Simulation summary

Q: What does DFT-r2SCAN give for C15b Laves phase SnCu<sub>4</sub>Mg?
A: The length of lattice vector a is 6.993 Å.
In experiments on it, a = 7.042 Å.

Task: estimate the DFT-r2SCAN result for the point defect Mg<sub>Sn</sub> in Si<sub>2</sub>GeSn in No. 156 (Mg doping level: 25%).
Answer: length of lattice vector a 4.000 Å, unit-cell parameter c 6.900 Å, mean dopant–neighbour distance over the 4 closest atoms 2.586 Å and relative variation of the volume per atom -0.997 %